First-principles data

* CoFe2 (space group Cmmm), (010) surface, 11.8 Å film: LDA electron work function 5.21 eV
* Ga2SeS (space group P-3m1), sheet, 2 layers: PBE electron affinity (EA) 4.05 eV
* chalcopyrite MgSiP2: HSE06@PBE calculated widest DOS gap near the Fermi level E_F 2.031 eV, calculated energy gap between occupied and unoccupied states 2.031 eV; vs experimental value: band gap 2.34 eV (chalcopyrite, UV-vis-NIR transmittance)
* Cu3Sn, (0001)-oriented slab, ca. 9 Å thick, outermost tin exchanged for gallium: LDA (remark: doubtful) electronic DOS in a window of about ±0.2 eV centered on the Fermi energy 0.447 states/eV per atom
* rhombohedral Sc2GaAlO6 (space group #146), Hf replacing Sc (Hf(Sc)) (site 1 of 2), on 1 of 8 sublattice sites: PBEsol (remark: doubtful: the moment doesn't fit the electron count, so bands are partly filled on this k-mesh) total magnetic moment per cell 0.557 Bohr magnetons, highest spin magnetic moment among all atomic sites 0.059 Bohr magnetons
* monoclinic TaP2(1 0 0) slab (space group #12), thickness t = 7.7 Å: PBEsol average nearest-neighbor distance ⟨d_NN⟩ 2.388 Å, film thickness t from the outermost nuclear positions 6.081 Å, separation of the closest pair of atoms 2.180 Å
* Sn2SeTe (space group R-3m), Bi substituting for Sn, 1 in 14: PBEsol a-axis lattice constant 4.363 Å, lattice parameter c 20.79 Å, average distance from the dopant site to its 6 nearest neighbors 3.068 Å, volumetric strain based on volume per atom 0.343 %
* Cu2Al3 (space group Immm), (001) surface, 20.8 Å film: LDA electron work function 4.20 eV